At the PBE level, KYTe2 in R-3m shows a formation energy from the elements of -1.42 eV atom⁻¹. At the HSEsol level, Bi$_{2}$LiMg$_{2}$Rb in P4/nmm, No. 129 shows a theoretical band gap of 1.11 eV. At the r2SCAN level, Ba2TiGeO6 in Fm-3m shows an atomic volume of 12.3 A^3/atom. According to r2SCAN, Hf$_{2}$Ir$_{3}$Ni$_{2}$Os in Cmmm, No. 65 has a mass per unit volume of 17.72 g/cc, a signed distance to the hull of all other phases (positive above) of 69 meV/atom, a cohesion energy of 7.03 eV atom⁻¹ and a Fermi-level density of states of 0.58 per eV per atom. At the PBE level, AgF6MoRb2 in Fm-3m shows a maximum local magnetic moment of 1.69 Bohr magnetons, a spontaneous magnetization of 0.19 T and an energetic preference for ferromagnetism over the lowest-lying alternative ordering of 0.0 meV per magnetic atom. According to r²SCAN+U, Cs$_{3}$MnO$_{4}$ in P2$_{1}$/m, No. 11 has a theoretical band gap of 2.36 eV. Experimentally, FePO4 (P3121) has a volume of 13.66 Å³/atom (293 K, diffraction). At the r2SCAN level, ferric phosphate in I$\bar{4}$, No. 82 shows an atomic volume of 16.6 A^3/atom. At the r²SCAN+rVV10 level, KHCO3 in P-1 shows a mass per unit volume of 2.28 g/cc, a signed distance to the hull of all other phases (positive above) of -61 meV/atom and a cohesion energy of 4.92 eV atom⁻¹. According to HSE06, CoH$_{7}$K$_{2}$ in P4$_{2}$nm, No. 102 has a theoretical smallest direct band-gap energy E$_{g}$,dir of 4.69 eV. At the r²SCAN+rVV10 level, CsDySe$_{2}$ in P6$_{3}$/mmc, No. 194 shows a mass per unit volume of 5.92 g/cc and a signed distance to the hull of all other phases (positive above) of -102 meV/atom. At the r²SCAN+D4 level, Bi2Se2S in P3m1 shows a mass per unit volume of 7.02 g/cc and a signed distance to the hull of all other phases (positive above) of 25 meV/atom. According to r2SCAN, Cr$_{4}$CuS$_{8}$V in P3m1, No. 156 has an atomic volume of 17.2 A^3/atom. Experimentally, BaSe3 (P-421m) has a density of 5.52 g/cm³ (BaS3 type, X-ray powder diffraction). At the r²SCAN+rVV10 level, BaSe3 in P-421m shows a mass per unit volume of 5.52 g/cc, a signed distance to the hull of all other phases (positive above) of -43 meV/atom and a cohesion energy of 3.85 eV atom⁻¹. According to r²SCAN+rVV10, C$_{4}$FeY$_{2}$ in Ibam, No. 72 has a magnetic moment of 0.00 μB per atom. According to PBE, Br$_{6}$LuRb$_{3}$ in R$\bar{3}$c, No. 167 has a theoretical smallest direct band-gap energy E$_{g}$,dir of 4.45 eV. Experiment gives Li2O2 (P63/mmc) an optical gap of 3.0 eV (powder, 295 K, UV/Vis diffuse reflectance). According to G0W0 from HSE06, Li2O2 in P-6m2 has a minimum direct G0W0 band gap (HSE06 starting point) of 6.90 eV and an excess of the smallest direct quasiparticle bandgap over the fundamental one in one-shot GW from HSE06 of 0.61 eV.